Computed values

Calculations on the barium tantalum tin oxide Ba<sub>3</sub>TaSn<sub>2</sub>O<sub>9</sub> (P4/mmm, No. 123) with PBE yield a crystallographic density D<sub>x</sub> of 7.194 g cm⁻³, an average nearest-neighbor distance of 2.238 angstrom, a lattice constant a of 4.197 angstrom, a c-axis lattice parameter of 12.77 angstrom and an average Sn-site bond length (6 nearest neighbors) of 2.137 angstrom.
With PBE, we obtain for InBC (P-6m2) a crystallographic density D<sub>x</sub> of 6.103 g cm⁻³, an average nearest-neighbor distance of 2.047 angstrom, a lattice constant a of 2.851 angstrom, a c-axis lattice parameter of 5.321 angstrom and an average In-site bond length (18 nearest neighbors) of 3.036 angstrom.
Calculations on Sr2PbTiO6 (P4/mmm) with PBEsol yield a crystallographic density D<sub>x</sub> of 6.518 g cm⁻³, an average nearest-neighbor distance of 2.149 angstrom, a lattice constant a of 5.725 angstrom, a c-axis lattice parameter of 4.090 angstrom and an average Pb-site bond length (6 nearest neighbors) of 2.097 angstrom.
With PBEsol, we obtain for Co3Pd3Sb2 (P4mm) a crystallographic density D<sub>x</sub> of 10.92 g cm⁻³, an average nearest-neighbor distance of 2.618 angstrom, a lattice constant a of 3.846 angstrom, a c-axis lattice parameter of 7.604 angstrom and an average Pd-site bond length (12 nearest neighbors) of 2.770 angstrom.
With rev-vdW-DF2, we obtain for the tungsten platinum selenide WPtSe<sub>4</sub> (P-3m1, No. 164) a crystallographic density D<sub>x</sub> of 8.977 g cm⁻³, an average nearest-neighbor distance of 2.544 angstrom, a lattice constant a of 3.568 angstrom, a c-axis lattice parameter of 11.66 angstrom and an average W-site bond length (6 nearest neighbors) of 2.589 angstrom.
With PBEsol, we obtain for rutile GeO2 (P42/mnm) a crystallographic density D<sub>x</sub> of 6.144 g cm⁻³, an average nearest-neighbor distance of 1.884 angstrom, a lattice constant a of 4.428 angstrom, a c-axis lattice parameter of 2.884 angstrom and an average Ge-site bond length (6 nearest neighbors) of 1.896 angstrom. Measurements on GeO2 (P42/mnm) find a density of 6.286 g/cm³ (rutile, 293 K, X-ray) and a = 4.396, c = 2.863 Å (tetragonal).
With r2SCAN, we obtain for thallium hexachlorostannate (Fm-3m, No. 225) (-3.6% (001) biaxial strain) a crystallographic density D<sub>x</sub> of 5.070 g cm⁻³, an average nearest-neighbor distance of 2.654 angstrom, a minimum first-shell coordination distance d<sub>min</sub> of Cl of 2.423 angstrom, a largest Cl–ligand distance in the first coordination shell of 2.467 angstrom and an out-of-plane strain normal to (001) of 3.663 %.
With PBE, we obtain for the strontium hafnium iron oxide Sr<sub>2</sub>HfFeO<sub>6</sub> (Fm-3m, No. 225) (alternating spin-up and spin-down (111) planes) a crystallographic density D<sub>x</sub> of 6.786 g cm⁻³ and an average nearest-neighbor distance of 2.091 angstrom.
With PBEsol, we obtain for scrutinyite-type tin dioxide a crystallographic density D<sub>x</sub> of 6.970 g cm⁻³, an average nearest-neighbor distance of 2.043 angstrom, a lattice constant a of 4.748 angstrom, a unit cell dimension b of 5.757 angstrom, a c-axis lattice parameter of 5.254 angstrom and a shortest interatomic distance involving Sn of 2.043 angstrom. In the lab, it shows a = 4.714, b = 5.727, c = 5.214 Å (powder, X-ray diffraction, on the paper's own axes). In the lab, SnO2 (P42/mnm) shows a density of 6.95 g/cm³ (298 K).
Calculations on the aluminum gallium nitride AlGa<sub>2</sub>N<sub>3</sub> (P-3m1, No. 164) with PBE yield a crystallographic density D<sub>x</sub> of 6.197 g cm⁻³, an average nearest-neighbor distance of 2.091 angstrom, a lattice constant a of 2.974 angstrom, a c-axis lattice parameter of 7.292 angstrom and an average Ga-site bond length (6 nearest neighbors) of 2.124 angstrom.
Calculations on CdO (P4/nmm) with rVV10 yield a crystallographic density D<sub>x</sub> of 7.268 g cm⁻³, an average nearest-neighbor distance of 2.278 angstrom, a lattice constant a of 4.250 angstrom and an average Cd-site bond length (4 nearest neighbors) of 2.278 angstrom. Experiment gives CdO (cubic, Fm-3m) a density of 8150 kg/m³ (298 K).
Calculations on the platinum zinc cobalt oxide Pt<sub>2</sub>ZnCoO<sub>4</sub> (P2/m, No. 10) with PBEsol yield a crystallographic density D<sub>x</sub> of 11.28 g cm⁻³, an average nearest-neighbor distance of 1.917 angstrom, a lattice constant a of 5.022 angstrom, a unit cell dimension b of 2.828 angstrom, a c-axis lattice parameter of 6.235 angstrom and a conventional-cell β of 105.9 deg.
With PBEsol, we obtain for copper antimony ditelluride (R-3m, No. 166) a crystallographic density D<sub>x</sub> of 7.440 g cm⁻³, an average nearest-neighbor distance of 2.841 angstrom, a lattice constant a of 4.103 angstrom, a c-axis lattice parameter of 20.23 angstrom and an average Te-site bond length (6 nearest neighbors) of 2.915 angstrom.
Calculations on TiCu intermetallic (R-3m, No. 166) with PBEsol yield a crystallographic density D<sub>x</sub> of 6.694 g cm⁻³, an average nearest-neighbor distance of 2.657 angstrom, a lattice constant a of 2.657 angstrom, a c-axis lattice parameter of 13.56 angstrom and an average Cu-site bond length (12 nearest neighbors) of 2.694 angstrom. In experiments on TiCu (amorphous), the density is 6.25 g/cm³.
With PBEsol, we obtain for ordered InAs<sub>0.5</sub>P<sub>0.5</sub> (P-4m2, No. 115) a crystallographic density D<sub>x</sub> of 6.637 g cm⁻³, an average nearest-neighbor distance of 2.743 angstrom, a lattice constant a of 5.314 angstrom, a c-axis lattice parameter of 2.973 angstrom and an average P-site bond length (10 nearest neighbors) of 3.110 angstrom.
With PBEsol, we obtain for the cadmium lead selenide CdPbSe<sub>2</sub> (P-4m2, No. 115) a crystallographic density D<sub>x</sub> of 5.952 g cm⁻³, an average nearest-neighbor distance of 2.727 angstrom, a lattice constant a of 4.491 angstrom, a c-axis lattice parameter of 6.605 angstrom and an average Pb-site bond length (4 nearest neighbors) of 2.925 angstrom.
With PBEsol, we obtain for silicon carbide (P-6m2, No. 187) a crystallographic density D<sub>x</sub> of 3.126 g cm⁻³, an average nearest-neighbor distance of 1.821 angstrom, a lattice constant a of 3.077 angstrom, a c-axis lattice parameter of 10.39 angstrom and an average C-site bond length (4 nearest neighbors) of 1.858 angstrom. In the lab, SiC (phase not stated) shows a density of 3.2 g/cm³ (fiber).
Calculations on Ba2ZrHfO6 (P4/mmm) with LDA yield a crystallographic density D<sub>x</sub> of 7.527 g cm⁻³, an average nearest-neighbor distance of 2.236 angstrom, a lattice constant a of 5.846 angstrom, a c-axis lattice parameter of 4.133 angstrom and an average Hf-site bond length (6 nearest neighbors) of 2.065 angstrom.
Calculations on Cu2PbZrS4 (Pm) with PBEsol yield a crystallographic density D<sub>x</sub> of 5.928 g cm⁻³, an average nearest-neighbor distance of 2.368 angstrom, a lattice constant a of 5.992 angstrom, a unit cell dimension b of 3.772 angstrom, a c-axis lattice parameter of 6.869 angstrom and a conventional-cell β of 92.32 deg.
With PBE, we obtain for the sodium bismuth zirconium oxide NaBiZr<sub>2</sub>O<sub>6</sub> (Amm2, No. 38) a crystallographic density D<sub>x</sub> of 5.780 g cm⁻³, an average nearest-neighbor distance of 2.091 angstrom, a lattice constant a of 8.312 angstrom, a unit cell dimension b of 5.816 angstrom, a c-axis lattice parameter of 6.066 angstrom and an average Bi-site bond length (5 nearest neighbors) of 2.382 angstrom.
With PBE+D3(BJ), we obtain for ordered AlSe<sub>0.5</sub>S<sub>0.5</sub> (P-6m2, No. 187) a crystallographic density D<sub>x</sub> of 2.984 g cm⁻³, an average nearest-neighbor distance of 2.382 angstrom, a lattice constant a of 3.637 angstrom, a c-axis lattice parameter of 16.03 angstrom and an average Al-site bond length (4 nearest neighbors) of 2.428 angstrom.
Calculations on AgIn intermetallic (P-6m2, No. 187) with PBEsol yield a crystallographic density D<sub>x</sub> of 9.298 g cm⁻³, an average nearest-neighbor distance of 2.928 angstrom, a lattice constant a of 3.170 angstrom, a c-axis lattice parameter of 4.570 angstrom and an average In-site bond length (12 nearest neighbors) of 3.049 angstrom.
With PBEsol, we obtain for In<sub>2</sub>SbBi (R3m, No. 160) a crystallographic density D<sub>x</sub> of 6.419 g cm⁻³, an average nearest-neighbor distance of 2.847 angstrom, a lattice constant a of 4.678 angstrom, a c-axis lattice parameter of 22.95 angstrom and an average In-site bond length (4 nearest neighbors) of 2.866 angstrom.
With PBEsol, we obtain for Sn<sub>2</sub>GePb (P3m1, No. 156) a crystallographic density D<sub>x</sub> of 6.519 g cm⁻³, an average nearest-neighbor distance of 2.724 angstrom, a lattice constant a of 4.508 angstrom, a c-axis lattice parameter of 14.97 angstrom and an average Pb-site bond length (4 nearest neighbors) of 2.856 angstrom.
With PBEsol, we obtain for Hf3Nb2 (P3m1) a crystallographic density D<sub>x</sub> of 11.92 g cm⁻³, an average nearest-neighbor distance of 3.019 angstrom, a lattice constant a of 3.053 angstrom, a c-axis lattice parameter of 24.90 angstrom and an average Nb-site bond length (12 nearest neighbors) of 3.033 angstrom.
With r2SCAN+rVV10, we obtain for the tungsten molybdenum telluride W<sub>2</sub>MoTe<sub>6</sub> (P3m1, No. 156) a crystallographic density D<sub>x</sub> of 8.759 g cm⁻³, an average nearest-neighbor distance of 2.722 angstrom, a lattice constant a of 3.544 angstrom, a c-axis lattice parameter of 21.43 angstrom and an average Te-site bond length (3 nearest neighbors) of 2.722 angstrom.
With r2SCAN, we obtain for TaCu5 (P6322) a crystallographic density D<sub>x</sub> of 10.87 g cm⁻³, an average nearest-neighbor distance of 2.564 angstrom, a lattice constant a of 4.512 angstrom, a c-axis lattice parameter of 8.641 angstrom and an average Ta-site bond length (12 nearest neighbors) of 2.626 angstrom.
Calculations on InGa<sub>4</sub>BN<sub>6</sub> (Cm, No. 8) with PBEsol yield a crystallographic density D<sub>x</sub> of 6.128 g cm⁻³, an average nearest-neighbor distance of 1.831 angstrom, a lattice constant a of 11.65 angstrom, a unit cell dimension b of 3.153 angstrom, a c-axis lattice parameter of 7.473 angstrom and a conventional-cell β of 105.3 deg.
With rev-vdW-DF2, we obtain for ZrI4 (P-43m) (+2% biaxial strain in the (001) plane) a crystallographic density D<sub>x</sub> of 4.176 g cm⁻³, an average nearest-neighbor distance of 2.693 angstrom, a minimum first-shell coordination distance d<sub>min</sub> of Zr of 2.693 angstrom and a largest Zr–ligand distance in the first coordination shell of 2.693 angstrom. In the lab, unstrained ZrI4 (cubic, Pa-3) shows a density of 4.85 g/cm³.
With r2SCAN, we obtain for TaNb<sub>2</sub>AsO<sub>10</sub> (Amm2, No. 38) a crystallographic density D<sub>x</sub> of 4.501 g cm⁻³, an average nearest-neighbor distance of 1.806 angstrom, a lattice constant a of 6.969 angstrom, a unit cell dimension b of 6.953 angstrom, a c-axis lattice parameter of 9.162 angstrom and an average As-site bond length (5 nearest neighbors) of 1.779 angstrom.
With PBE, we obtain for CuBaF3 (Pm-3m) a crystallographic density D<sub>x</sub> of 5.460 g cm⁻³, an average nearest-neighbor distance of 2.317 angstrom, a lattice constant a of 4.280 angstrom and an average Cu-site bond length (6 nearest neighbors) of 2.140 angstrom.
With PBEsol, we obtain for TiV<sub>4</sub>Mo intermetallic (F-43m, No. 216) (uniaxial [001] strain of +1.6%) a crystallographic density D<sub>x</sub> of 6.827 g cm⁻³, an average nearest-neighbor distance of 2.586 angstrom, a minimum first-shell coordination distance d<sub>min</sub> of V of 2.443 angstrom, a largest V–ligand distance in the first coordination shell of 2.478 angstrom and a mean lateral strain ε<sub>lat</sub> of -0.628 %.